{"formula": "magnesium tungsten oxide Mg3WO6", "sg": "R3, #146", "xc": "HSE", "computed band gap [eV]": 4.94}
{"formula": "BaSiP2", "sg": "I-42d, #122", "xc": "HSE", "computed band gap [eV]": 1.52}
{"formula": "MgGaF5", "sg": "C2221", "xc": "HSE", "computed band gap [eV]": 8.41}
{"formula": "mercury zinc telluride HgZn3Te4", "sg": "Pmn2_1, #31", "xc": "HSE", "computed band gap [eV]": 1.57}
{"formula": "kesterite ZnCu2SiTe4", "xc": "HSE", "computed band gap [eV]": 1.26, "experiment": "ZnCu2SiTe4 (stannite, I-42m): band gap 1.47 eV (300 K, direct)"}
{"formula": "manganese gallium germanide MnGaGe", "sg": "P4/nmm, #129", "xc": "r²SCAN", "computed band gap [eV]": 0.00}
{"formula": "Rb2TeS4", "sg": "C2", "xc": "r2SCAN+rVV10", "computed band gap [eV]": 1.63}
{"formula": "lithium magnesium silicide Li2MgSi", "sg": "P-43m, #215", "xc": "HSE", "computed band gap [eV]": 0.51}
{"formula": "Ba2ScCl7", "sg": "P21", "xc": "HSE", "computed band gap [eV]": 5.06}
{"formula": "lithium manganese vanadium oxide Li2MnV3O8", "sg": "R3, #146", "xc": "HSE", "computed band gap [eV]": 2.76}
{"formula": "CaLaCr2O6", "sg": "Pmn21", "xc": "HSE", "computed band gap [eV]": 1.30}
{"formula": "Ba-Sn compound BaSn2", "sg": "P-3m1, #164", "xc": "r²SCAN", "computed band gap [eV]": 0.00}
{"formula": "CdAsP", "sg": "Pna21", "xc": "an optimally tuned hybrid with spin-orbit coupling", "computed band gap [eV]": 1.89}
{"formula": "potassium zinc antimonide KZnSb", "sg": "P-6m2, #187", "xc": "HSE", "computed band gap [eV]": 1.19}
{"formula": "strontium gallium nitride Sr3GaN3", "sg": "P6_3/m, #176", "xc": "HSE", "computed band gap [eV]": 1.43}
{"formula": "scandium niobium oxide ScNbO4", "sg": "I4_1/a, #88", "xc": "HSE", "computed band gap [eV]": 4.95, "experiment": "ScNbO4 (P2/c): optical gap 4.8 eV (from a fit with excitons, not a Tauc plot, at room temperature, by diffuse reflectance, on a powder)"}